r2SCAN run on monoclinic NbTa2VC2 (#6) finished: atomic volume = 13.2 A^3/atom
BLYP run on rhombohedral MnSnF6 (#148) (remark: not the ground state) finished: maximum spin magnetic moment on a single atom = 4.543 Bohr magnetons
r2SCAN run on orthorhombic gallium tantalate (#65) finished: direction-averaged hole mass m_h (harmonic mean) = 1.745 m0
r2SCAN run on orthorhombic Zr2VCrGe2 (#71) (remark: doubtful) finished: magnetization M = 0.10 μB/atom
PBEsol run on PtAg3 (P4/mmm) finished: room-temperature resistivity = 3.4 μΩ cm
PBEsol run on monoclinic ordered Mg0.5Zn0.5O (#12), at 5 GPa finished: calculated energy band gap = 2.30 eV; vs experiment: Mg0.5Zn0.5O (alloy): band gap 4.5 eV (film, metastable solid solution)
PBEsol run on TaCuZn2 (P4/mmm) finished: wavenumber of the lowest-lying optical phonon at the Brillouin zone centre (negative if imaginary) = 112.8 cm^-1, phonon-limited basal-plane resistivity at 300 K = 7.563 μΩ cm, phonon-limited electrical resistivity ρ_c at 300 K = 15.66 μΩ cm, λ_ep = 0.289, mean free path l_e of conduction electrons at 300 K = 11.97 nm
PBEsol run on orthorhombic Sc2InAlN4 (#65) finished: polycrystalline shear wave velocity = 5.120 km s⁻¹, elastic Debye temperature θ_D = 762.5 K
PET-OMat-S+D3(BJ) (machine-learned potential) run on trigonal Ga3Al3TeSe2S3 (#157), +1% biaxial strain in the (0001) plane finished: E_strained − E_unstrained = 1.747 meV per atom, average in-plane normal stress (+ tensile, − compressive) = 1.169 GPa
GW (G0W0 from r2SCAN) run on orthorhombic La2OS2 (#72) finished: calculated energy band gap = 2.10 eV
r2SCAN run on rhombohedral ordered ZnS0.75Te0.25 (#160), -4.5% uniaxial strain along [0001] finished: atomic volume = 21.2 A^3/atom
PBEsol run on tetragonal Ta2NbW5 (#115) finished: D(E) averaged from about 0.2 eV below to about 0.2 eV above E_F = 0.480 states/eV per atom, G_Hill = 113.8 GPa, Hill-averaged Young's modulus = 300.3 GPa, elastic tensor component C11 = 420.4 GPa, elastic tensor component C12 = 221.8 GPa, elastic tensor component C13 = 188.2 GPa
r2SCAN run on VNi6In (P4/mmm) (remark: doubtful) finished: room-temperature resistivity = 16.2 μΩ cm
HSE06 run on hexagonal Ru2Pt (#189) finished: calculated energy band gap = 0.00 eV
r2SCAN run on HgHfF6 (R-3) (remark: doubtful: it relaxed to a cell whose proportions differ from the given one's by over 8%) finished: elastic tensor component C13 = 16.70 GPa, elastic tensor component C33 = 40.98 GPa, elastic tensor component C44 = 21.30 GPa, Poisson's ratio (Voigt–Reuss–Hill average) = 0.232, isotropic aggregate V_P = 2.112 km s⁻¹, polycrystalline shear wave velocity = 1.248 km s⁻¹
AM05 run on tetragonal ZrTaRu (#107) finished: calculated energy band gap = 0.00 eV
HSE06+D3 run on monoclinic bismuth sulfochloride (#11) finished: average distance from the Cl site to its 3 nearest neighbors = 2.966 angstrom
r2SCAN run on tetragonal SiS2 (I-42d) finished: atomic volume = 22.3 A^3/atom; vs experiment: volume 21.34 Å³/atom (diffraction)
r2SCAN+D3(BJ) run on AgZnScSe3 (Cm) (remark: doubtful) finished: electron band mass = 0.34 m0
PET-OMAD-S+D3(BJ) (machine-learned potential) run on rhombohedral ordered Ga0.2Al0.8P (#160) finished: E_form = -0.48 eV atom⁻¹
r2SCAN run on trigonal Mg4Bi (#164) finished: atomic volume = 24.8 A^3/atom
PBEsol run on tetragonal ordered In0.8Al0.2As (#82) finished: wavenumber of the lowest-lying optical phonon at the Brillouin zone centre (negative if imaginary) = 59.49 cm^-1, lattice thermal conductivity at 300 K, averaged over x, y and z = 12.63 W/mK, lattice contribution to the thermal conductivity normal to the c axis at 300 K = 12.79 W/mK, c-axis κ_lat at 300 K = 12.31 W/mK, isotopically pure lattice thermal conductivity κ_pure at 300 K, averaged over x, y and z = 12.64 W/mK
GFN1-xTB (tight binding) run on 2H-tungsten disulfide (#194), +3.38% shear strain between [11-20] and [0001] (remark: doubtful: it relaxed to a cell whose proportions differ from the given one's by over 8%) finished: E_strained − E_unstrained = 0.719 meV per atom, τ = 0.372 GPa
r2SCAN+D3(BJ) run on monoclinic Sb6S3Se2Te4 (#8), at 3 GPa finished: atomic volume = 26.9 A^3/atom
TASK run on cubic Cr3Rh (#221) finished: D(E) averaged from about 0.2 eV below to about 0.2 eV above E_F = 1.261 states/eV per atom, mean magnitude of the group velocity on the Fermi surface = 4.121 10⁵ m/s
PBEsol run on tetragonal CuGa3P2Se2 (#115) finished: E_form = -0.42 eV atom⁻¹
PBEsol run on Ni2GeO4 (Fd-3m), +2% biaxial strain in the (001) plane (remark: without LO-TO splitting) finished: highest optical phonon frequency at Γ = 652 cm^-1
r2SCAN run on tetragonal LaRuSn3 (#107) finished: calculated density = 7.867 g/cm^3, ⟨d_NN⟩ = 2.729 angstrom, lattice constant a = 4.767 angstrom, unit-cell edge length c = 11.07 angstrom, average distance from the Ru site to its 5 nearest neighbors = 2.576 angstrom
r2SCAN run on orthorhombic Sc2HfN (#71), +2.4% biaxial strain in the (001) plane, other dimensions held finished: ⟨d_NN⟩ = 2.253 angstrom, shortest N nearest-neighbour distance = 2.242 angstrom, maximum first-shell N–neighbour separation r_max = 2.264 angstrom
evGW0@r2SCAN run on NiAs-type magnesium telluride (#194), +1.5% biaxial strain in the (0001) plane, other dimensions held finished: calculated energy band gap = 1.89 eV; vs experiment: unstrained MgTe (phase not stated): band gap 3.5 eV (approximate)
rVV10 run on trigonal Sc2GeSb2Te7 (#164), +2% biaxial strain in the (0001) plane finished: atomic volume = 32.7 A^3/atom
r2SCAN+D3(BJ) run on CdI2-type tin diselenide, +2% uniaxial strain along [0001] (remark: doubtful: two programs disagree under rev-vdW-DF2) finished: unit-cell edge length c = 6.347 angstrom; vs experiment: unstrained SnSe2 (1T, CdI2-type, P-3m1): c = 6.137 Å (powder, X-ray diffraction)